Simulation summary

Compound; Symmetry; Case; expt.; Method; Atomic volume [Å^3/atom]
BeZnS2; R3m; +0.8% biaxial strain in the (0001) plane; -; MACE-MPA-0 (machine-learned potential); 17.5
C1 Cl4; I-42m; -; -; SCAN+rVV10; 24.3
C1 Mo2 Zr1; P63/mmc; -; -; HSE12s+SOC; 14.7
Zn2Cd2SSe2Te; Amm2; -; -; Stillinger-Weber (force field); 25.8
Ca1 Pt2 Y1; P4/mmm; -; -; r²SCAN; 21.1
Cd1 N2 Zr1; R-3m; -; -; GGA-PBEsol; 12.6
Ca1 Co2 Si2; I4/mmm; -; -; HSE06; 14.6
Ca2 O5 Rb1 Ta1; Immm; -; -; r²SCAN; 14.6
Mg1 S1; P63mc; initialized in the P63mc phase; Mg1 S1 (Fm-3m): volume = 17.61 Å³/atom (diffraction); LDA; 21.9
Cu1 Li1 Na1 P1 S4; I-4; -; -; HSEsol; 19.2
Ag1 Sb1 Sn1; F-43m; +0.75% uniaxial strain parallel to [001]; -; HISS+SOC; 26.2
Mo2C; Pnnm; -; -; MACE-MPA-0 (machine-learned potential); 12.3
Ba1 Ni2 Si1; Pmmn; -; -; mBEEF; 19.7
Ca1 La1 Li1 S3; C2/m; -; -; r²SCAN; 23.5
Al3 Co1 La3 Si2; P-62m; -; -; MS1; 21.3
Al1 B1 N2; R3m; -0.8% uniaxial strain parallel to [0001]; -; CHGNet 0.3.0 (machine-learned potential); 8.1
Hf5 S3 Se5 Te2; P3m1; (0001) in-plane biaxial strain of +3%; -; r2SCAN+D3(BJ); 26.5
Bi1 Li1 O1 Sr2; P4/mmm; -; -; SevenNet-0+D3(BJ) (machine-learned potential); 23.6
C3 P1 Zr4; Pm-3m; -; -; MS0; 14.4
ZrS2; P63mc; -3% biaxial strain in the (0001) plane; -; rev-vdW-DF2; 21.8
2H-YCuO2; -; -; -; BLYP; 16.1
Ag1 Ba1 Pd1 Sr1; Amm2; (001) in-plane biaxial strain of +1%; -; PET-OMat-S (machine-learned potential); 32.4
Ga1 O2 S1 Y1; P4mm; -; -; rev-vdW-DF2; 15.5
K2 Se2 Zn1; Ibam; -; -; vdW-DF2; 31.9